MnRuPt4Al2 (R-3m); PET-OMat-S (machine-learned potential); atomic volume: 15.0 Å^3/atom
Cs2SnBrI5 (I4mm), (001) plane strained biaxially by +1.2%; DFT (PBEsol); strain perpendicular to the (001) plane: -1.267 %
Ag3Cu3Sn2 (Pmm2), (100) plane strained biaxially by +0.75%; r2SCAN meta-GGA; atomic volume: 16.6 Å^3/atom
HfNbN2 (P-6m2), +1% axial strain in the [11-20] direction; DFT (PBE); atomic volume: 11.3 Å^3/atom
Zn2NCl (P3m1), (0001) plane strained biaxially by +3%; PBE+D3(BJ) (remark: doubtful: the gap is so narrow that the bands may be crossed or inverted); calculated lowest direct band-gap energy E_dir: 0.074 eV; vs expt.: unstrained Zn2NCl (Pna21): band gap = 3.21 eV
InGa2AlO6 (Cm); DFT (PBE); lowest ω_opt(Γ) (< 0 if imaginary): 88.10 1/cm
PbRuO3 (Pm-3m); PBE+rVV10L; D(E) averaged from about 0.2 eV below to about 0.2 eV above EF: 0.533 states/eV per atom; spin polarization near EF: -7.92 %; maximum atom-resolved spin moment: 1.041 μ_B
Ga5AlN6 (R3), -1% uniaxial strain along [0001]; PBEsol+D3(BJ); electron band mass: 0.20 m_0
Cd2SnZnO4 (Pm), -1.2% biaxial strain in the (001) plane; r2SCAN+D3(BJ); strain energy per atom: 1.552 meV per atom; average of the two in-plane principal stresses (tension taken as positive): -1.358 GPa
HfTaC2 (P4/mmm); r2SCAN meta-GGA; E_form: -0.97 eV atom⁻¹
gamma-TiH (P42/mmc), at 10 GPa; DFT (PBE); D(E) averaged from about 0.2 eV below to about 0.2 eV above EF: 0.558 states/eV per atom; average band velocity magnitude at EF: 2.579 10⁵ m/s
cubic perovskite PbSnO3 (Pm-3m); DFT (PBE) (remark: doubtful); orientationally averaged effective hole mass (harmonic average): 1.524 m_0
Sn2TiNbO6 (P4/mmm); DFT (PBE); atomic volume: 12.9 Å^3/atom
hexagonal close-packed La, biaxially strained by +3% in the (0001) plane, cell otherwise fixed; DFT-LDA; average nearest-neighbor distance: 3.639 angstrom; smallest first-neighbour distance of lanthanum: 3.639 angstrom; first-shell La bond distance (max.): 3.673 angstrom
MgLiSn (F-43m), ε = +3% along [111], all other strain components zero; DFT-LDA; D(E) averaged from about 0.2 eV below to about 0.2 eV above EF: 0.437 states/eV per atom; average band velocity magnitude at EF: 8.309 10⁵ m/s; strain energy per atom: 3.545 meV per atom; σ (uniaxial, tension positive): 1.706 GPa
Cu2GaAlO4 (P-3m1), +1% axial strain in the [0001] direction; r2SCAN meta-GGA; calculated lowest direct band-gap energy E_dir: 2.527 eV
CsCu4Se3 (P4/mmm); r2SCAN+rVV10 (remark: doubtful: it includes the strain energy of another functional's geometry); E_form: -0.47 eV atom⁻¹
HfTi3O8 (Cmmm), +1.5% biaxial strain in the (100) plane; r2SCAN meta-GGA; calculated band gap: 2.30 eV
GaAl3N4 (Pm), 38% unlike-species pairs, Pm ordering; DFT-LDA; calculated band gap: 3.61 eV; vs expt.: GaAl3N4 (alloy, P63mc): band gap = 5.2 eV (film, doped, 295 K, photoluminescence)
AuAg (P4/mmm); EAM (force field) (remark: without LO-TO splitting); maximum zone-center phonon frequency (no LO-TO splitting): 157 1/cm
Ge3Si3N8 (Pm); PET-OMat-S (machine-learned potential); atomic volume: 11.6 Å^3/atom
MgZn3O4 (P3m1), -3% axial strain in the [0001] direction; DFT (PBE); atomic volume: 12.2 Å^3/atom
VFeSb (F-43m), on the lattice of NbFeSb; WC; magnetization M: 0.00 μB/atom
Bi2Sb4Se6Te3, isolated sheet, biaxial strain ε∥ = -2.4%; HSE06@PBE; E_vac − E_CBM: 4.28 eV
Ti3Mo5CN7 (Cm); PET-OMAD-S (machine-learned potential) (remark: without LO-TO splitting); maximum zone-center phonon frequency (no LO-TO splitting): 715 1/cm
Hf2RuNiSi2 (R-3m), P = 1.5 GPa; DFT-LDA; atomic volume: 16.4 Å^3/atom
cubic SrTiO3; r2SCAN0; calculated band gap: 4.38 eV; vs expt.: band gap = 3.2 eV (powder, photoelectrochemical photocurrent spectrum)
Pb3ZrTi2O9 (P4mm); DFT (PBE); calculated band gap: 1.63 eV
Tm3Fe4Si4 (Immm); DFT (PBE); atomic volume: 15.9 Å^3/atom
WTa3O8 (Pmmm), +1.6% axial strain in the [100] direction; PET-MAD-S 1.6 (machine-learned potential); atomic volume: 11.6 Å^3/atom
SrBaZr2O6 (Amm2); DFT (PBE); calculated band gap: 3.25 eV
Cs3Fe2F7 (I4/mmm); PBE+U; magnetization M: 0.00 μB/atom